{"formula": "orthorhombic In₂TeO₃", "sg": "Pma2", "xc": "MACE-MPA-0 (machine-learned potential)", "remark": "doubtful: it includes the strain energy of another functional's geometry", "formation energy [eV/atom]": -1.00}
{"formula": "hcp Pt", "sg": "P6₃/mmc", "case": "biaxially strained by +1.5% in the (0001) plane", "xc": "PBE", "density of states within about 0.2 eV of the Fermi level [states/eV per atom]": 2.217, "mean Fermi velocity [10⁵ m/s]": 3.160, "mean in-plane stress, positive in tension [GPa]": 4.762}
{"formula": "trigonal CdZn₅S₃Te₃", "sg": "P3m1", "xc": "PET-OMAD-S (machine-learned potential)", "lowest optical phonon at the zone centre (negative if imaginary) [cm⁻¹]": 23.57}
{"formula": "rhombohedral ZnGePAs", "sg": "R3m", "case": "under 2 GPa", "xc": "PBE+D3(BJ)", "density of states within about 0.2 eV of the Fermi level [states/eV per atom]": 0.067}
{"formula": "rhombohedral HfZr₂Ti₂N₅ (hafnium zirconium titanium nitride)", "sg": "R3̄m", "xc": "PBEsol", "volume [Å³/atom]": 10.7}
{"formula": "monoclinic Ag₂CuO₃ (silver copper oxide)", "sg": "C2/c", "xc": "MACE-MPA-0 (machine-learned potential)", "volume [Å³/atom]": 13.5}
{"formula": "NaBaCeSbO6", "sg": "F-43m", "case": "-1.5% uniaxial strain along [111]", "xc": "PBEsol", "theoretical smallest direct gap [eV]": 2.074}
{"formula": "orthorhombic Tb₂NiO₄ (terbium nickel oxide)", "sg": "Cmce", "xc": "PBE+U", "volume [Å³/atom]": 12.5}
{"formula": "monoclinic MgZn₇O₈ (magnesium zinc oxide)", "sg": "Pm", "case": "ε_[010] = -0.8%, uniaxial", "xc": "HSE06+D4", "theoretical band gap [eV]": 2.65}
{"formula": "cubic Rb₂KInF₆ (rubidium potassium indium fluoride)", "sg": "Fm3̄m", "case": "(001) biaxial strain, ε_∥ = +3.6%, ε_⊥ = 0", "xc": "r2SCAN", "electron effective mass [m_e]": 0.57}
{"formula": "BaNi2P2O8", "sg": "R-3", "xc": "r2SCAN", "largest spin moment on one atom [μB]": 1.688, "experimental value": "ordered moment 2 μB (for Ni, 4.2 K, neutron diffraction)"}
{"formula": "Ca3FeTa2O9", "sg": "C2", "xc": "PBE+U", "largest spin moment on one atom [μB]": 3.730}
{"formula": "monoclinic MgZn₂O₃ (magnesium zinc oxide)", "sg": "C2/m", "case": "(001) biaxial strain, ε_∥ = +1.5%, ε_⊥ = 0", "xc": "PBEsol", "energy relative to the unstrained cell [meV/atom]": 5.140, "mean in-plane stress, positive in tension [GPa]": 5.916}
{"formula": "PbWS3Se", "sg": "P3m1", "case": "at 3 GPa", "xc": "PBE", "density of states within about 0.2 eV of the Fermi level [states/eV per atom]": 0.588}
{"formula": "tetragonal Mn-Au compound MnAu₂", "sg": "I4/mmm", "case": "biaxially strained by +2.4% in the (001) plane", "xc": "vdW-DF-cx", "volume [Å³/atom]": 16.5}
{"formula": "CrB-type CaSi", "sg": "Cmcm", "xc": "PBE", "density of states within about 0.2 eV of the Fermi level [states/eV per atom]": 0.439, "mean Fermi velocity [10⁵ m/s]": 3.406}
{"formula": "hexagonal Nb₃AlC₂ (niobium aluminum carbide)", "sg": "P6₃/mmc", "case": "biaxially strained by +2% in the (0001) plane", "xc": "PBEsol", "density of states within about 0.4 eV of the Fermi level [states/eV per atom]": 0.352, "energy relative to the unstrained cell [meV/atom]": 13.59, "mean in-plane stress, positive in tension [GPa]": 7.964}
{"formula": "monoclinic Pt₃PdGe₄ (platinum palladium germanide)", "sg": "Pm", "case": "ε_[010] = -1%, uniaxial", "xc": "PBE", "density of states within about 0.2 eV of the Fermi level [states/eV per atom]": 0.273, "energy relative to the unstrained cell [meV/atom]": 0.581, "uniaxial stress, positive in tension [GPa]": -1.060}
{"formula": "Ga3As2Sb", "sg": "P3m1", "xc": "PET-MAD-S 1.6 (machine-learned potential)", "volume [Å³/atom]": 24.8}
{"formula": "romarchite (SnO)", "case": "biaxially strained by -3% in the (001) plane", "xc": "PBE+D3(BJ)", "density of states within about 0.2 eV of the Fermi level [states/eV per atom]": 0.074, "energy relative to the unstrained cell [meV/atom]": 17.69, "mean in-plane stress, positive in tension [GPa]": -5.412}
{"formula": "tetragonal YScV₂Si₄S₄", "sg": "I4mm", "case": "biaxially strained by +2.4% in the (001) plane", "xc": "PET-MAD-S 1.6 (machine-learned potential)", "energy relative to the unstrained cell [meV/atom]": 13.99, "mean in-plane stress, positive in tension [GPa]": 5.583}
{"formula": "orthorhombic TiVO₄ (titanium vanadium oxide)", "sg": "Cmmm", "case": "biaxially strained by +0.8% in the (100) plane", "xc": "PBEsol", "longest distance from O to its first shell of neighbours [Å]": 2.014, "strain normal to the (100) plane [%]": -0.297}
{"formula": "monoclinic Be-Ni-Zn-Al compound Be₂NiZnAl₂", "sg": "Pm", "xc": "PBE", "density [g/cm³]": 4.080, "mean distance to the nearest neighbour [Å]": 2.281, "lattice constant a [Å]": 5.603, "lattice constant b [Å]": 4.866, "lattice constant c [Å]": 6.417, "β of the conventional cell [°]": 114.2}
{"formula": "monoclinic In-Au-Sn compound In₃AuSn", "sg": "Cm", "case": "biaxially strained by -2.4% in the (001) plane", "xc": "PET-MAD-S 1.6 (machine-learned potential)", "volume [Å³/atom]": 24.2}
{"formula": "LaNbSe6", "case": "sheet", "xc": "LDA", "remark": "doubtful", "work function [eV]": 5.75}
{"formula": "orthorhombic TaReSn₂S₈ (tantalum rhenium tin sulfide)", "sg": "Pmm2", "xc": "r2SCAN+D3(BJ)", "density of states within about 0.4 eV of the Fermi level [states/eV per atom]": 0.263}
{"formula": "trigonal Sc₃C₂Br", "sg": "P3̄m1", "xc": "TASK", "remark": "doubtful", "hole mass (harmonic mean over directions) [m_e]": 0.785}
{"formula": "Si3GeSn2", "sg": "Imm2", "case": "+1% biaxial strain in the (001) plane", "xc": "LDA", "energy relative to the unstrained cell [meV/atom]": 1.874, "mean in-plane stress, positive in tension [GPa]": 1.236}
{"formula": "orthorhombic Th-Al compound ThAl", "sg": "Cmcm", "xc": "AM05", "volume [Å³/atom]": 25.9}
{"formula": "ZrWC", "sg": "P3m1", "xc": "PBE", "formation energy [eV/atom]": -0.38}
{"formula": "rhombohedral MnS (manganese sulfide)", "sg": "R3̄m", "xc": "PBEsol+U", "volume [Å³/atom]": 17.4, "experimental value": "MnS (F-43m): volume 21.95 Å³/atom (diffraction)"}
{"formula": "orthorhombic AgCuS (silver copper sulfide)", "sg": "Cmcm", "case": "biaxially strained by -2.4% in the (010) plane", "xc": "HSE06", "remark": "doubtful: the step to a band edge, which was taken from another method's bands, may not hold here", "theoretical smallest direct gap [eV]": 0.815, "experimental value": "unstrained AgCuS (room-temperature orthorhombic (beta), Cmc21): band gap 0.9 eV (optical diffuse reflectance)"}